We ran DFT (r2SCAN) on SnGeSi (C2/m, no. 12) (-1.6% biaxial strain parallel to (100)) (remark: without LO-TO splitting) and found that its highest phonon wavenumber at q = 0 (without LO–TO splitting) is 449 cm-1.
We ran TPSSh on wurtzite GaSb (P63mc) and found that its calculated minimum direct band gap is 0.659 eV. Experimentally, GaSb (P63mc) has a band gap of 0.84 eV (nanostructure, monochromated valence EELS onset).
When LaInSe2 (R3m) is calculated with DFT (PBEsol), the lowest optical phonon frequency at Γ (imaginary shown as negative) is 45.88 cm-1.
We ran DFT (PBEsol) on ZrRhPdAu (Pmmm) (-1.6% uniaxial strain along [010]) and found that its average volume per atom is 15.9 Å^3/atom.
When Ga3Al2AsSb4 (Imm2) (+0.75% uniaxial strain along [010]) is calculated with GW (G₀W₀@HSE06), the calculated band gap is 1.11 eV.
When Y6N3S2O (C2/m, no. 12) is calculated with SevenNet-l3i5 (machine-learned potential), the bulk elastic modulus is 135 GPa.
We ran hybrid DFT (HSE06) on Li2PbF6 (P-31m, no. 162) and found that its formation energy is -2.50 eV/atom.
When ordered Ga0.5Al0.5P (C2/m, no. 12) is calculated with DFT (PBEsol), the average volume per atom is 20.6 Å^3/atom.
We ran DFT (r2SCAN) on Si4Ge3C (Cm, no. 8) and found that its average bond length from Ge to its 4 closest atoms is 2.347 Å and its average bond length from C to its 4 closest atoms is 2.059 Å.
When La2SeF2Cl2 (R-3m) is calculated with HSE06+D3(BJ), the average volume per atom is 21.7 Å^3/atom.
When Sn2CdS2Se (P3m1, no. 156) is calculated with HSE12, the calculated band gap is 0.75 eV.
When antifluorite Mg2Ge (Fm-3m, no. 225) is calculated with DFT (r2SCAN), the a is 6.367 Å, the mass density is 3.120 g/cm³, the mean nearest-neighbour distance is 2.757 Å and the average bond length from Mg to its 4 closest atoms is 2.757 Å. Experimentally, it has a = 6.393 Å (300 K) and a density of 3.086 g/cm³.